{"compound": "ZnHgSeTe", "space_group": "P3m1, No. 156", "method": "PBE", "remark": "doubtful", "shear modulus (Hill average) [GPa]": 14.46, "Young's modulus (Hill average) [GPa]": 38.78, "elastic constant C11 [GPa]": 56.15, "elastic constant C12 [GPa]": 33.76, "elastic constant C13 [GPa]": 26.96, "elastic constant C33 [GPa]": 81.91}
{"compound": "CsAlSTe", "space_group": "Pmm2, No. 25", "method": "TPSS", "remark": "doubtful: the gap is so narrow that the bands may be crossed or inverted", "theoretical smallest direct gap [eV]": 0.491}
{"compound": "K₂ClBr", "space_group": "R3̄m, No. 166", "method": "PBE", "theoretical smallest direct gap [eV]": 4.698}
{"compound": "Ru₃Pd₂Ge₂Si₃", "space_group": "Cmmm, No. 65", "method": "r2SCAN", "density of states within about 0.2 eV of the Fermi level [states/eV per atom]": 0.286}
{"compound": "rutile titania", "system": "-2% (001) biaxial strain", "method": "PET-OMat-S+D3(BJ) (machine-learned potential)", "volume [Å³/atom]": 10.2, "observed": "unstrained TiO2 (P42/mnm): volume = 10.38 Å³/atom (diffraction)"}
{"compound": "Y₂Tl₅In", "space_group": "I4/mmm, No. 139", "method": "PBE", "elastic constant C44 [GPa]": 18.08, "Poisson's ratio (Hill average)": 0.352, "longitudinal speed of sound in a polycrystal [km/s]": 2.609, "transverse speed of sound in a polycrystal [km/s]": 1.246, "elastic Debye temperature [K]": 139.1}
{"compound": "CHf2O6", "space_group": "C222", "method": "mBJ", "mean electron effective mass [m_e]": 1.57}
{"compound": "Sc₄GeAlC₂", "space_group": "P6̄m2, No. 187", "method": "SevenNet-l3i5 (machine-learned potential)", "volume [Å³/atom]": 17.2}
{"compound": "Cd5Se4Te", "space_group": "I-4m2", "method": "PBE", "hole mass (harmonic mean over directions) [m_e]": 0.132}
{"compound": "orthorhombic lead hafnium oxide", "space_group": "Pbam, No. 55", "system": "-1% axial strain in the [010] direction", "method": "HSE06@PBE", "theoretical smallest direct gap [eV]": 3.788, "observed": "unstrained PbHfO3 (perovskite, Pbam): band gap = 3.4 eV (optical measurement)"}
{"compound": "HfTiSi2O8", "space_group": "Pmmm", "system": "-4.5% biaxial strain in the (010) plane, other dimensions held", "method": "r2SCAN", "remark": "doubtful", "energy relative to the unstrained cell [meV/atom]": 100.9}
{"compound": "BaPbZr₂O₆", "space_group": "Pmm2, No. 25", "method": "r2SCAN", "volume [Å³/atom]": 14.8}
{"compound": "Hf2TiSiO8", "space_group": "I-4m2", "method": "PBE", "mean electron effective mass [m_e]": 1.71}
{"compound": "hcp indium metal", "system": "initial structure: hcp", "method": "LDA", "transverse speed of sound in a polycrystal [km/s]": 0.613, "elastic Debye temperature [K]": 71.50, "observed": "In (A6 (tetragonal), I4/mmm): transverse speed of sound = 710 m/s; In (tetragonal, I4/mmm): Debye temperature = 109 K"}
{"compound": "Fe₂Co₃Pt₃", "space_group": "P4̄m2, No. 115", "system": "+1.2% axial strain in the [001] direction", "method": "EAM (force field)", "volume [Å³/atom]": 12.4}
{"compound": "hexagonal boron nitride", "system": "under biaxial strain of +2% in the (0001) plane, other dimensions fixed", "method": "GFN1-xTB (tight binding)", "lowest optical phonon at the zone centre (negative if imaginary) [cm⁻¹]": 20.09}